First-principles data

Formula; Space group; Case; Method; V/N [A^3/atom]; experiment
Be2Zn2STe3; Pmm2; at 0.5 GPa; MACE-MPA-0 (machine-learned potential); 23.7; -
monoclinic barium ruthenium oxide (Ba2Ru3O8); C2/m, monoclinic; -; r2SCAN; 14.8; -
orthorhombic lanthanum palladium oxide (La4PdO8); Cmmm, orthorhombic; -; HSE06; 14.2; -
Ho2CN2O2; P-3m1; -; r2SCAN; 13.8; -
monoclinic potassium titanium vanadium fluoride (K4TiVF10); C2/m, monoclinic; -; PBEsol; 16.6; -
WSn3S4Se4; R3m; -; r2SCAN; 25.2; -
BaCaO2; P4/mmm; -; OFR2; 17.6; -
tetragonal intermetallic Mg2Y3; P4/mmm, tetragonal; -; r2SCAN; 29.0; -
tetragonal calcium iron nickel silicide (CaFeNiSi2); I-4m2, tetragonal; -2% isotropic strain within the (001) plane; HSE06; 14.5; -
orthorhombic intermetallic SrCa2Ga4; Immm, orthorhombic; -; PBEsol; 25.4; -
cubic intermetallic La3Cu4Al4; I-43m, cubic; -; PBEsol; 19.9; -
A15 Mo3Pt; Pm-3n, cubic; at p = 10 GPa; mBEEF; 14.6; Mo3Pt (Pm-3n) at ambient pressure: volume 15.50 Å³/atom (diffraction)